First-principles data

formula & symmetry & case & theory & result & measured \\
\hline
β-cristobalite SiO2 & No. 122 & -0.5% biaxial strain in the (001) plane & non-SCC DFTB (tight binding) & atomic volume 14.0 Å3/atom & unstrained SiO2 (P3221): volume 12.58 Å³/atom (298 K, diffraction) \\
MgSiN2 & No. 156 & - & DFT (PBE) & bulk modulus K 150 GPa & MgSiN2 (Pna21): bulk modulus 184 GPa (powder) \\